Computed values

At the GGA-PBEsol level, Sr2GaO3Br (#129) (under an applied pressure of 9 GPa) shows a V/N of 15 Å³/atom. According to PBEsol+D3(BJ), oxygen (#12) (under an applied pressure of 1.5 GPa) has a V/N of 10 Å³/atom. Measurements on MoGe2 (Pnma) find a volume of 15.65 Å³/atom (diffraction). At the HSE06 level, alpha-molybdenum digermanide shows a V/N of 15 Å³/atom. According to HSE06+D3, WCl3Br (C2/m) (at 1 GPa) has a V/N of 24 Å³/atom. Measurements on ZrS (P4/nmm) find a volume of 19.88 Å³/atom (diffraction). According to MACE-MPA-0 (machine-learned potential), ZrS (P-62m) has a V/N of 20 Å³/atom. According to r2SCAN+D3(BJ), W3NbSe8 (#187) has a V/N of 21 Å³/atom. According to r2SCAN+D3(BJ), WTiMoS6 (#156) has a V/N of 18 Å³/atom. According to r²SCAN, Nb5Cr (#65) (+2% isotropic strain within the (001) plane) has a V/N of 17 Å³/atom. At the EAM (force field) level, Pd2Pt2Al (#139) (remark: doubtful: it relaxed to a cell whose proportions differ from the given one's by over 8%) shows a V/N of 15 Å³/atom. At the HSE06 level, Cs3RbOI2 (#71) (+2% isotropic strain within the (001) plane) shows a V/N of 48 Å³/atom. At the PET-OMat-S (machine-learned potential) level, BaCo3Ni2 (#191) shows a V/N of 15 Å³/atom. According to EAM (force field), PtNi (#59) (ε_[001] = +2%, uniaxial) has a V/N of 13 Å³/atom. According to GGA-PBEsol, Ca4MgTe4S (#71) has a V/N of 29 Å³/atom. Measurements on CoTeMoO6 (P21212) find a volume of 12.94 Å³/atom (150 K, diffraction). At the r2SCAN+rVV10 level, CoTeMoO6 (P21212) (remark: not the ground state) shows a V/N of 13 Å³/atom. According to PET-OMat-S (machine-learned potential), HfZrTi2O8 (P422) has a V/N of 11 Å³/atom. According to optPBE-vdW, Ca2Al3Ga5 (#21) has a V/N of 21 Å³/atom.